chalcopyrite magnesium silicon nitride, neutral Mg vacancy, supercell of 32 atoms by DFT-PBEsol → net spin magnetization integrated over the cell 2 μB, max. atomic spin moment ms 0.308 μB
triclinic Sr6Si4Sb7Se [P1, #1], well-separated dopants by DFT (r2SCAN) → calculated maximum bandgap in the neighbourhood of the Fermi energy 0.867 eV, calculated HOMO-LUMO gap 0.000 eV
orthorhombic BeCdHg2Zn4Se4Te4 [Fmm2, #42] by DFT-PBEsol → ΔEf -0.4 eV atom⁻¹
cubic Mn3Al(1 1 0) [Fm-3m, #225], 6.1 Å thick layer by DFT-PBE (remark: not the ground state; doubtful: the cells may be in different spin or electronic states, so their differences needn't come from the stated change) → electronic density of states near the Fermi level (within about 0.2 eV) 0.922 states/eV per atom, DOS spin polarization near EF 0.64 %, max. atomic spin moment ms 2.859 μB
rhombohedral ScAlN2 [R-3m, #166], neutral Sc vacancy, supercell of 28 atoms by DFT-PBE (remark: doubtful: the moment doesn't fit the electron count, so bands are partly filled on this k-mesh) → net spin magnetization integrated over the cell 0.834 μB, max. atomic spin moment ms 0.079 μB
CuAu-type NaBi, substitutional Zr impurity at the Na site, substituted fraction x = 1/16 by DFT-PBE → cell parameter a 3.506 Å, unit cell dimension c 4.758 Å, average of the 12 shortest interatomic distances from the doping site 3.366 Å, ΔV/V (per-atom volumes) 0.618 %
rhombohedral aluminum carbide(10-11) [R-3m, #166], 14.4 Å thick layer by DFT-PBE → ⟨dNN⟩ 1.966 Å, film thickness measured between the outermost atomic centers 12.84 Å, shortest interatomic contact 1.893 Å
monoclinic TiSnS4 [P2/m, #10], sheet, 1-layer slab by DFT-PBE → electronic density of states near the Fermi level (within about 0.2 eV) 0.131 states/eV per atom
fct CoPt(1 1 0), 5.6 Å thick layer by DFT-PBE (remark: doubtful: it includes the strain energy of another functional's geometry) → surface energy per unit area 2.4 J m⁻²
cubic BN (boron nitride) [F-43m, #216], (1 1 0) slab, 3.8 Å thick layer by PET-MAD-S 1.6 (machine-learned potential) → surface energy per unit area 3.2 J m⁻²
hexagonal AuAg(11-20) [P-6m2, #187], 7.2 Å thick layer by DFT-PBEsol → ⟨dNN⟩ 2.771 Å, film thickness measured between the outermost atomic centers 5.633 Å, shortest interatomic contact 2.739 Å
cubic cesium lead chloride by GW (G₀W₀@PBE) → calculated bandgap energy 3.5 eV
TiMo [Cmmm], (010) surface, 7.0 Å film by DFT (r2SCAN) → vacuum work function 4.8 eV
rhombohedral TaMoS2Se2 [R3m, #160], neutral Se vacancy (next to 3 Ta), supercell of 24 atoms by r2SCAN+D3(BJ) → electronic density of states near the Fermi level (within about 0.4 eV) 0.188 states/eV per atom
orthorhombic LaLuO2Cl2 [Imma, #74] by DFT-PBE → maximum zone-centre vibrational frequency of the computational cell 562.2 cm-1
zinc blende SiGe, substitutional Sn impurity at the Ge site, substituted fraction x = 1/16 by DFT-PBE → cell parameter a 5.640 Å, average of the 4 shortest interatomic distances from the doping site 2.570 Å, ΔV/V (per-atom volumes) 1.516 %
rhombohedral Sc2GaAlO6 [R3, #146] by r2SCAN+rVV10 (remark: doubtful: it includes the strain energy of another functional's geometry) → ΔEf -3.3 eV atom⁻¹
HfSc5FeSb2 [Amm2] by MACE-MPA-0 (machine-learned potential) → polycrystalline shear modulus in the Voigt-Reuss-Hill approximation 41.44 GPa, Young's modulus E in the Hill approximation 105.4 GPa, maximum zone-centre vibrational frequency of the computational cell 217.2 cm-1, enthalpy of mixing ΔH_mix from the P-62m end members Sc6FeSb2 and Hf6FeSb2 27.81 meV/atom, Poisson's ratio νH in the Hill approximation 0.272, longitudinal sound velocity vl (polycrystalline) 4.703 km/s
orthorhombic Li2Ag2SO [Immm, #71] by SevenNet-0 (machine-learned potential) → aggregate shear-wave velocity VS 1.706 km/s, ΘD (elastic) 218.5 K
rhombohedral MgNiO2(11-20) [R-3m, #166], 9.0 Å thick layer by rigid-ion Morse (force field) → surface energy per unit area 2.0 J m⁻²
trigonal InGa3TeSe3 [P3m1, #156], neutral Ga-on-In antisite, -0.75% biaxial strain in the (0001) plane of the ordered structure, 32-atom supercell, referenced to the pure elements by PET-OMat-S+D3(BJ) (machine-learned potential) → formation energy -0.2 eV
rhombohedral Li2TaNbO6 [R3, #146], neutral Li vacancy (site 1 of 2), supercell of 40 atoms by HSEsol → calculated maximum bandgap in the neighbourhood of the Fermi energy 4.344 eV, calculated HOMO-LUMO gap 0.000 eV, net spin magnetization integrated over the cell 1 μB, max. atomic spin moment ms 0.166 μB
hexagonal Hf2ZrTa3N6 [P-62m, #189] by PET-OMAD-S (machine-learned potential) → cell volume per atom 11 A^3/atom
In2TeSe [R3m] by r2SCAN+D3(BJ) → hole effective mass (harmonic mean over directions) 0.129 m₀
trigonal In6PAs5 [P3m1, #156], substitutional Ge impurity at the In site (site 2 of 6), substituted fraction x = 1/24 by DFT (r2SCAN) → cell parameter a 4.299 Å, unit cell dimension c 20.96 Å, average of the 4 shortest interatomic distances from the doping site 2.506 Å, ΔV/V (per-atom volumes) -0.197 %
cotunnite (lead(II) chloride), (0 1 0) slab, 9.0 Å thick layer by WC (remark: doubtful: it includes the strain energy of another functional's geometry) → surface energy per unit area 0.2 J m⁻²
RbHgF3 [Pm-3m] by DFT-PBE → cell parameter a 4.626 Å, volumetric mass density 5.755 g cm⁻³, ⟨dNN⟩ 2.505 Å, average distance from Hg to its 6 nearest neighbors 2.313 Å [measured: a = 4.47 Å]
trigonal AuCuSn2(10-10) [P-3m1, #164], 3.7 Å thick layer by RPBE → vacuum work function 4.1 eV
cubic Li3Sc [Pm-3m, #221] by DFT (r2SCAN) (remark: doubtful: the cell and its end members may not have kept one structure) → ΔH_mix from the Fm-3m end members Sc and Li 247.2 meV/atom
monoclinic YAl5N6 [C2/m, #12] by BLYP → calculated bandgap energy 2.0 eV
rhombohedral TaS2 (tantalum disulfide) [R-3m, #166], sheet, 2 layers thick by optB88-vdW → vacuum work function 5.2 eV [measured: TaS2 (P63/mmc): work function = 5.6 eV]
monoclinic BaSrAlGa7 [Cm, #8] by MACE-MPA-0 (machine-learned potential) → aggregate shear-wave velocity VS 2.171 km/s, ΘD (elastic) 254.6 K